Computed values

- Au2In5Sn3 (space group P1): PBEsol+D3(BJ) (remark: doubtful: it includes the strain energy of another functional's geometry) energy of formation -0.1 eV/atom
- SbAlPAs (space group R3m, #160): r2SCAN+D3(BJ)-ATM energy of formation -0.1 eV/atom
- Nb₆C₃N₂ (space group C2/m, #12): PET-OMAD-S (machine-learned potential) energy of formation -0.9 eV/atom
- Fe3Al2Ge (space group P-3m1): r2SCAN (remark: doubtful) energy of formation 0.0 eV/atom
- CaCu2 (space group Imma): HSE06 (remark: doubtful: it includes the strain energy of another functional's geometry) energy of formation -0.1 eV/atom
- BaSr₃Zn₂ (space group P4mm, #99): BEEF-vdW energy of formation -0.2 eV/atom
- GaB₃As₃Sb (space group Cm, #8): PET-OMat-S (machine-learned potential) energy of formation 0.2 eV/atom
- Ge3Sn (space group P3m1): optB88-vdW energy of formation 0.1 eV/atom
- Al4SnSiS2 (space group I-4): RPA@r2SCAN energy of formation -0.5 eV/atom
- Ag4O3 (space group I41/amd): WC (remark: doubtful: it includes the strain energy of another functional's geometry) energy of formation -0.1 eV/atom
- TiW₂Pt₂Al₃ (space group P4mm, #99): HSE06 energy of formation -0.5 eV/atom
- TlPbGaH₆ (space group P3m1, #156): r2SCAN energy of formation 0.3 eV/atom
- LiAgAl₂Se₃Te (space group P1, #1): PBEsol energy of formation -0.7 eV/atom
- BaLi₄As₂ (space group R-3m, #166): r2SCAN energy of formation -1.0 eV/atom
- AgSbO2 (space group C2/c): vdW-DF2 energy of formation -1.1 eV/atom
- GaAl6P4As3 (space group R3m): LDA (remark: doubtful: it includes the strain energy of another functional's geometry) energy of formation -0.5 eV/atom
- Cs2ZnO2 (space group I4/mmm): LDA energy of formation -1.5 eV/atom
- CGe2Si2 (space group R3m): r2SCAN+rVV10 (remark: doubtful: it includes the strain energy of another functional's geometry) energy of formation 0.4 eV/atom
- In2Al2PSb3 (space group Pmm2): r2SCAN energy of formation -0.3 eV/atom
- BIn₃N₃P (space group Amm2, #38): AM05 energy of formation -0.1 eV/atom
- chalcopyrite copper indium sulfide: WC energy of formation -0.5 eV/atom; vs measured: formation enthalpy -221.7 kJ/mol
- BaCa3Pd (space group Pm-3m): PET-OMat-S (machine-learned potential) energy of formation -0.3 eV/atom
- Ga₄In₂PSb₅ (space group P3m1, #156): SG4 energy of formation 0.0 eV/atom
- HfSi₂GeO₈ (space group Immm, #71): PBEsol energy of formation -2.6 eV/atom